In the lab, unstrained SiC (P3m1) shows a volume of 10.34 Å³/atom (diffraction).
Q: What does EDIP (force field) give for 21R-carborundum (ε_biax = +0.5% in the (11-20) plane)?
A: The cell volume per atom is 10.5 Å³ per atom.